First-principles data

Crystal  Space group  System  Functional  Remark  Result  experiment
K5AuP2  P63/mmc  Rb substituting for K (next to 7 K and 4 P), 1 in 30  HSE06  -  calculated largest gap near E_F 1.099 eV; calculated energy gap between occupied and unoccupied states 1.099 eV  -
LaIrGe2  Cmcm, no. 63  (001) slab, 8.7-Å-thick slab  PET-OMAD-S (machine-learned potential)  -  surface energy σ 1.00 J/m2  -
RbCaCl3  R3c, no. 161  neutral chlorine-site vacancy (V_Cl), 30-atom simulation cell  PBEsol+D3  doubtful  total spin magnetic moment of the cell 0.000 μB; largest on-site spin moment 0.000 μB  -
Hf2VTa2C5  Cm, no. 8  -  HSE06  -  calculated bandgap energy 0.00 eV  -
V2O5  P2_1/c, no. 14  -  N12  doubtful: it includes the strain energy of another functional's geometry  heat of formation -2.15 eV per atom  V2O5 (Pmmn): formation enthalpy -1550 kJ/mol (298 K, Kubaschewski thermochemical tables)
Hf2TiS6  -  neutral titanium-site vacancy (V_Ti) in a sheet, 36-atom simulation cell  HISS  -  calculated largest gap near E_F 0.777 eV; largest on-site spin moment 0.513 μB  -
Hf3PtS4Te4  P2/m  -  OFR2  -  density of states within about 0.4 eV of the Fermi energy 0.268 states/eV per atom  -
Nb4Mo  I4/m, no. 87  (110) slab, 15.4-Å-thick slab  HSE12  -  calculated bandgap energy 0.00 eV  -